- Cd5HgSe6 (No. 8), I_Se defect (site 4 of 6), 1 in every 18 substituted: r²SCAN calculated largest spacing between adjacent energy levels near the Fermi level 0.736 eV, calculated highest occupied to lowest unoccupied eigenvalue gap 0.000 eV
- scheelite-type YVO4, neutral vanadium on the yttrium site, supercell size: 24 atoms: OFR2 calculated largest spacing between adjacent energy levels near the Fermi level 1.221 eV, calculated highest occupied to lowest unoccupied eigenvalue gap 0.643 eV [experimental value: YVO4 (I41/amd): optical gap = 3.78 eV (at an unstated temperature, by optical absorption, on a single crystal)]
- PtPdS4 (P21/c), I substituting for S (next to 2 Pd and 1 S), 6.25% I: HISS calculated largest spacing between adjacent energy levels near the Fermi level 1.626 eV, calculated highest occupied to lowest unoccupied eigenvalue gap 1.626 eV, total magnetic moment per cell 1 Bohr magnetons, largest atomic spin magnetic moment 0.498 Bohr magnetons
- LiNbO3-type MgTiO3: HISS calculated largest spacing between adjacent energy levels near the Fermi level 5.997 eV, calculated highest occupied to lowest unoccupied eigenvalue gap 5.997 eV [experimental value: MgTiO3 (geikielite, R-3): band gap = 3.7 eV]
- tetragonal SrHfO3 (No. 140), Te_Hf defect, 25% Te doping: DD-r²SCANH (remark: doubtful: the cell's symmetry or starting geometry may have kept it from a lower structure) calculated largest spacing between adjacent energy levels near the Fermi level 4.194 eV, calculated highest occupied to lowest unoccupied eigenvalue gap 4.194 eV [experimental value: undoped SrHfO3 (cubic perovskite, Pm-3m): band gap = 6.1 eV]
- In3TiGa5Sb9 (No. 1), close dopant pair: PBE0 calculated largest spacing between adjacent energy levels near the Fermi level 1.501 eV, calculated highest occupied to lowest unoccupied eigenvalue gap 1.501 eV, total magnetic moment per cell 2 Bohr magnetons, largest atomic spin magnetic moment 0.988 Bohr magnetons
- Sr2GeO4 (No. 14): HSE calculated largest spacing between adjacent energy levels near the Fermi level 5.489 eV, calculated highest occupied to lowest unoccupied eigenvalue gap 5.489 eV
- CsMgH3 (R-3m), O substituting for H (site 1 of 2), 11.1% O: HSE calculated largest spacing between adjacent energy levels near the Fermi level 3.474 eV, calculated highest occupied to lowest unoccupied eigenvalue gap 0.000 eV, total magnetic moment per cell 1 Bohr magnetons, largest atomic spin magnetic moment 0.460 Bohr magnetons
- WO3 (P-421m), Au substituting for W, 25% Au: CAM-B3LYP (remark: doubtful: the moment doesn't fit the electron count, so bands are partly filled on this k-mesh) calculated largest spacing between adjacent energy levels near the Fermi level 0.485 eV, calculated highest occupied to lowest unoccupied eigenvalue gap 0.000 eV, total magnetic moment per cell 0.500 Bohr magnetons, largest atomic spin magnetic moment 0.196 Bohr magnetons [experimental value: undoped WO3 (P21/c): band gap = 2.7 eV]
- ordered Mg0.75Cd0.125Zn0.125S (No. 123): TASK calculated largest spacing between adjacent energy levels near the Fermi level 1.402 eV, calculated highest occupied to lowest unoccupied eigenvalue gap 1.402 eV
- Fe4TiSi3 (P4/mmm), Sn substituting for Si (site 1 of 3), 1 in 12: HISS calculated largest spacing between adjacent energy levels near the Fermi level 1.620 eV, calculated highest occupied to lowest unoccupied eigenvalue gap 1.620 eV
- wurtzite-derived BeSiN2, Ga_Be defect, 1 in every 8 substituted: DFT-LDA (remark: doubtful: the moment doesn't fit the electron count, so bands are partly filled on this k-mesh) calculated largest spacing between adjacent energy levels near the Fermi level 3.784 eV, calculated highest occupied to lowest unoccupied eigenvalue gap 0.000 eV